{"formula": "SnSi2Ge3", "sg": "I-4m2", "xc": "PBEsol", "remark": "doubtful: the gap is so narrow that the bands may be crossed or inverted", "calculated electronic band gap [eV]": 0.14}
{"formula": "CoZnO2", "sg": "P1", "case": "on the lattice of MnZnO2", "xc": "r2SCAN+rVV10", "net magnetic moment μ [μB per atom]": 0.00}
{"formula": "LaLuO3", "sg": "I4/mcm", "xc": "PBE", "formation energy from the elements [eV/atom]": -3.33}
{"formula": "VNbO4", "sg": "I-4m2", "case": "spins ferromagnetic", "xc": "PBEsol", "net magnetic moment μ [μB per atom]": 0.30}
{"formula": "Zn2PCl", "sg": "P3m1", "case": "-1.2% biaxial strain in the (0001) plane", "xc": "PBE+D3(BJ)", "strain along the (0001) plane normal [%]": 0.627}
{"formula": "Mn3SnC", "sg": "Pm-3m", "case": "-1% biaxial strain in the (001) plane", "xc": "PBE", "ρ_calc [g/cc]": 8.424, "average nearest-neighbour interatomic distance [Å]": 2.094, "shortest center-to-vertex distance in the Mn coordination polyhedron [Å]": 1.928, "maximum first-shell bond length around manganese [Å]": 1.959, "strain along the (001) plane normal [%]": 0.586}
{"formula": "AlGe2TaO6", "sg": "Fm-3m", "case": "at 2.5 GPa", "xc": "r2SCAN+rVV10", "calculated Eg^dir [eV]": 2.354}
{"formula": "Hf4ZrCN4", "sg": "R3m", "xc": "PBE", "average DOS within approximately ±0.2 eV of the Fermi level [states/eV per atom]": 0.313}
{"formula": "rock-salt MgSe", "sg": "Fm-3m", "measured": "a = 5.46 Å (rock salt, 300 K, X-ray diffraction), density 4.21 g/cm³ (rock salt)", "xc": "PBE", "lattice parameter a [Å]": 5.508, "ρ_calc [g/cc]": 4.105, "average nearest-neighbour interatomic distance [Å]": 2.754}
{"formula": "RuIrGeSi", "sg": "P21", "xc": "PET-OMat-S (machine-learned potential)", "frequency of the lowest Γ-point optical mode (negative values denote imaginary frequencies) [cm⁻¹]": 92.42}
{"formula": "Ti", "sg": "Im-3m", "measured": "volume 17.68 Å³/atom (298 K, diffraction)", "xc": "MEAM (force field)", "atomic volume [Å3/atom]": 17.4}
{"formula": "YAlGa2N4", "sg": "Cm", "case": "on the lattice of YScGa2N4", "xc": "PBE", "average nearest-neighbour interatomic distance [Å]": 2.102, "⟨d⟩ from the Al site to its 6 NNs [Å]": 2.189}
{"formula": "Cu3TaAs2I2", "sg": "Cmm2", "case": "+0.75% biaxial strain in the (010) plane", "xc": "PBEsol", "strain along the (010) plane normal [%]": -0.557}
{"formula": "Cd5ZnSSe5", "sg": "Cm", "case": "+2.4% uniaxial strain along [010]", "xc": "PBE", "conduction-band effective mass [mₑ]": 0.06}
{"formula": "AgIn2", "sg": "R3m", "case": "at 1 GPa", "xc": "PBE", "lattice parameter a [Å]": 3.391, "cell length c [Å]": 21.03, "ρ_calc [g/cc]": 8.031, "average nearest-neighbour interatomic distance [Å]": 2.958, "shortest center-to-vertex distance in the In coordination polyhedron [Å]": 2.956, "maximum first-shell bond length around indium [Å]": 3.391}
{"formula": "rutile-type ZrO2", "measured": "ZrO2 (P21/c): band gap 5.5 eV", "xc": "HSE06@PBE", "calculated electronic band gap [eV]": 5.50}
{"formula": "cubic CsSnBr3", "sg": "Pm-3m", "case": "+1% uniaxial strain along [110]", "xc": "PBE", "harmonic mean of the directional hole effective masses [mₑ]": 0.074, "energy relative to the unstrained structure [meV per atom]": 0.208, "uniaxial stress (tension positive) [GPa]": 0.164}
{"formula": "β-Ge3N4", "case": "-1.2% biaxial strain in the (0001) plane", "xc": "PBEsol", "energy relative to the unstrained structure [meV per atom]": 4.565, "average in-plane stress (tensile positive) [GPa]": -4.978}
{"formula": "Ni2AuSn", "sg": "Cmcm", "case": "-2.4% biaxial strain in the (001) plane", "xc": "PBEsol", "remark": "doubtful", "energy relative to the unstrained structure [meV per atom]": 13.57}
{"formula": "LaNiGa2", "sg": "Cmmm", "case": "at 9 GPa", "xc": "rev-vdW-DF2", "atomic volume [Å3/atom]": 18.3}
{"formula": "Ru2CoNi", "sg": "P-6m2", "xc": "PBEsol", "ρ_calc [g/cc]": 11.12, "average nearest-neighbour interatomic distance [Å]": 2.509, "lattice parameter a [Å]": 2.612, "cell length c [Å]": 8.081, "⟨d⟩ from the Co site to its 12 NNs [Å]": 2.555}
{"formula": "CuBiOTe", "sg": "P4/nmm", "case": "-0.5% biaxial strain in the (001) plane", "measured": "unstrained CuBiOTe (tetragonal layered, P4/nmm): a = 4.038, c = 9.518 Å (XRD refinement)", "xc": "PBE", "lattice parameter a [Å]": 4.040, "cell length c [Å]": 9.786, "ρ_calc [g/cc]": 8.651, "average nearest-neighbour interatomic distance [Å]": 2.520, "shortest center-to-vertex distance in the Bi coordination polyhedron [Å]": 2.370, "maximum first-shell bond length around bismuth [Å]": 2.370}
{"formula": "thortveitite-type Zn2V2O7", "case": "-2.4% uniaxial strain along [100]", "xc": "rSCAN", "conduction-band effective mass [mₑ]": 1.47}
{"formula": "ordered In0.5Al0.5Sb0.25P0.25As0.5", "sg": "P1", "case": "P1 order with 67% unlike pairs", "xc": "PET-OMAD-S+D3(BJ) (machine-learned potential)", "vL (polycrystal) [km s⁻¹]": 4.551, "S-wave velocity of the polycrystalline material [km s⁻¹]": 2.420, "Debye characteristic temperature from elastic data [K]": 274.6}